* MgCN2 (I-4m2, tetragonal): PET-OMat-S (machine-learned potential) V/N 14.3 Å³ per atom
* LiI (P-3m1, trigonal), under uniaxial strain of +0.5% in the [1-100] direction: rVV10 V/N 32.0 Å³ per atom [expt.: unstrained LiI (Fm-3m): volume = 27.00 Å³/atom (diffraction)]
* BaCu2O2 (I41/amd, tetragonal): LC-ωPBE V/N 16.4 Å³ per atom [expt.: volume = 16.48 Å³/atom (diffraction)]
* NbV2Al3 (C2/m): HSE06 V/N 14.9 Å³ per atom
* full-Heusler HfCo2Ga, under uniaxial strain of -2% in the [111] direction: AM05 V/N 12.9 Å³ per atom
* ordered Ta0.5Nb0.5WC (P3m1, trigonal): TPSS V/N 13.2 Å³ per atom
* Nb2Ni3Co (R-3m): HSE06 V/N 12.5 Å³ per atom
* YInH6 (R-3m, rhombohedral): GAM V/N 10.4 Å³ per atom
* ordered In0.4Ga0.6As0.8Sb0.2 (R3m, rhombohedral), biaxially strained by -1% in the (0001) plane: SG4 V/N 25.6 Å³ per atom
* ordered HgSi0.75Ge0.25Se (Cm, monoclinic): GGA-PBEsol V/N 22.6 Å³ per atom
* NaH2N (P-421m, tetragonal), biaxially strained by -1% in the (001) plane: LDA V/N 8.6 Å³ per atom [expt.: unstrained NaH2N (Fddd): volume = 11.79 Å³/atom (diffraction)]
* La2GaTe (R-3m, rhombohedral): r²SCAN V/N 33.0 Å³ per atom
* FeGa2 (Fm-3m, cubic): HSE06 (remark: not the ground state; doubtful) V/N 14.8 Å³ per atom
* scheelite-type ZrGeO4: PET-OMAD-S (machine-learned potential) V/N 10.4 Å³ per atom [expt.: volume = 10.41 Å³/atom (diffraction)]
* Ta2Nb7 (C2/m, monoclinic): PET-OMat-S (machine-learned potential) V/N 18.3 Å³ per atom
* ScAu4 (I4/m, tetragonal): WC V/N 17.3 Å³ per atom